Calculated properties

CO2 (carbon dioxide) (#180) by PBE (remark: without LO-TO splitting) → ω_max(Γ) 1204 cm^-1 [lab value: CO2 (alpha-CO2 (cubic), Pa-3): highest zone-centre phonon 2344 cm⁻¹ (film, 65 K, infrared transmission spectroscopy)]
PtAgCuNi (Pmmm), on the lattice of PtAgCuAl by r2SCAN (remark: doubtful: the average over energy may be far from the value at the Fermi level itself, and can even change the other way) → N(E) within ~0.2 eV of E_F 0.847 states/eV per atom